Compound; Symmetry; Theory; Atomic volume [Å³ per atom]; measured
rubidium copper titanium sulfide (Rb₂Cu₂TiS₄); P4₂/mcm; GGA-PBE; 23.8; volume 22.95 Å³/atom (153 K, diffraction)
Ca3Fe2Si3O12; Ia-3d; HSE06+D3; 10.7; volume 10.97 Å³/atom (293 K, diffraction)